delta-tungsten mononitride in #187, (11-20)-oriented surface, 7.1 Å film by PBEsol -> WF 4.6 eV; vs experiment: WN (phase not stated): work function 5 eV (capacitor top electrode material)
MnSn2 (manganese distannide) in #140, (1 0 1)-oriented surface, 10.3 Å film by LDA -> WF 4.5 eV
Th3B2C3 in #10, (1 1 0)-oriented surface, 7.8 Å film by PBEsol -> WF 2.8 eV
orthorhombic indium monosulfide, (0 1 0)-oriented surface, 16.0 Å film by PBEsol -> WF 4.4 eV
Y2C (diyttrium carbide), thin film exposing the (11-20) face, about 7 Å thick, with La for the outermost Y by LDA -> WF 2.6 eV
delafossite PdCoO2 in #166, (11-20)-oriented surface, 5.6 Å film by PBE -> WF 4.6 eV; vs experiment: PdCoO2 (R-3m): work function 7.8 eV (single crystal, (0001) face, scanning tunnelling microscopy)
SrB6 in Pm-3m, (110) surface, 14.8 Å film by PBE (remark: doubtful: the cell isn't fully relaxed) -> WF 4.8 eV; vs experiment: SrB6 (Pm-3m): work function 2.67 eV (thermionic emission)
HfSnS2Se2, neutral antisite tin on the sulfur sublattice in a sheet, 36-atom cell by PBE (remark: doubtful) -> WF 5.5 eV